Calculations on NaVO3 (sodium metavanadate) (Cc) with DFT-r2SCAN (remark: without LO-TO splitting) yield a maximum zone-center phonon frequency (no LO-TO splitting) of 938 cm^-1.
With r²SCANh, we obtain for WO3 (P21/c) (remark: without LO-TO splitting) a maximum zone-center phonon frequency (no LO-TO splitting) of 1095 cm^-1.
With DFT-HSE06, we obtain for monoclinic barium carbonate (remark: without LO-TO splitting) a maximum zone-center phonon frequency (no LO-TO splitting) of 1485 cm^-1. In the lab, BaCO3 (Pnma) shows a highest zone-centre phonon of 1520 cm⁻¹ (unpolarised Raman).
With r²SCANh, we obtain for ZnAlON (Pca2_1) (remark: without LO-TO splitting) a maximum zone-center phonon frequency (no LO-TO splitting) of 773 cm^-1.
Calculations on InTaNF3 (Cmc2_1) with DFT-HSE06 (remark: without LO-TO splitting) yield a maximum zone-center phonon frequency (no LO-TO splitting) of 667 cm^-1.
Calculations on Zr3SnO8 (I-42m) with DFT-r2SCAN (remark: without LO-TO splitting) yield a maximum zone-center phonon frequency (no LO-TO splitting) of 717 cm^-1.
With r²SCAN+rVV10, we obtain for Zr3SeS5 (P31m) (remark: without LO-TO splitting) a maximum zone-center phonon frequency (no LO-TO splitting) of 323 cm^-1.
Calculations on theta-alumina with DFT-r2SCAN (remark: without LO-TO splitting) yield a maximum zone-center phonon frequency (no LO-TO splitting) of 843 cm^-1. In experiments on Al2O3 (corundum, R-3c), the highest zone-centre phonon is 751 cm⁻¹ (ceramic, Raman backscattering).
With r²SCANh, we obtain for rhombohedral BiAlO3 (R3c) (remark: without LO-TO splitting) a maximum zone-center phonon frequency (no LO-TO splitting) of 760 cm^-1.
With DFT-r2SCAN, we obtain for W3O6(BO3)2 (P-3) (remark: without LO-TO splitting) a maximum zone-center phonon frequency (no LO-TO splitting) of 1178 cm^-1.
Calculations on Gd5Sc3O12 (P2_1/c) with DFT-r2SCAN (remark: without LO-TO splitting) yield a maximum zone-center phonon frequency (no LO-TO splitting) of 663 cm^-1.
With r²SCAN+U, we obtain for RhVO4 (rhodium vanadate) (P4_3) (remark: without LO-TO splitting) a maximum zone-center phonon frequency (no LO-TO splitting) of 804 cm^-1.